IrGe (Pnma): calculated and measured properties

Debye temperature. Experiment gives 158 K (orthorhombic MnP-type, ceramic, calorimetric, low-temperature specific heat fit below 6 K). Calculations give 290.8 K with MACE-MPA-0 (machine-learned potential), 262.6 K with vdW-DF2, 273.9 K with DFT-HSE06, 283.1 K with PET-OMAD-S (machine-learned potential), 283.6 K with DFT-PBEsol and 297.2 K with DFT-r2SCAN.

Band gap. In the lab it is 0 eV (B13, MnP type, a metal, no gap). Calculations give 0.00 eV with HSE12, 0.00 eV with AM05, 0.00 eV with DFT (LDA), 0.00 eV with vdW-DF-C09, 0.00 eV with DFT-HSE06, 0.00 eV with MS-B86bl, 0.00 eV with DFT-PBEsol, 0.00 eV with LAK, 0.00 eV with MGGAC, 0.00 eV with r2SCAN+rVV10, 0.00 eV with rMS-RPBEl, 0.00 eV with DFT-PBE, 0.00 eV with BEEF-vdW and 0.00 eV with DFT-r2SCAN.

Electron-phonon coupling. In the lab it is 0.78 (polycrystal, by McMillan's formula, McMillan formula from measured Tc and calorimetric Debye temperature). Calculations give 0.82 with Eliashberg theory (on r2SCAN's linear response, with PBEsol's spin-orbit correction), 0.83 with linear response in r2SCAN, 0.8 with PBEsol + SOC and 0.82 with DFT-r2SCAN.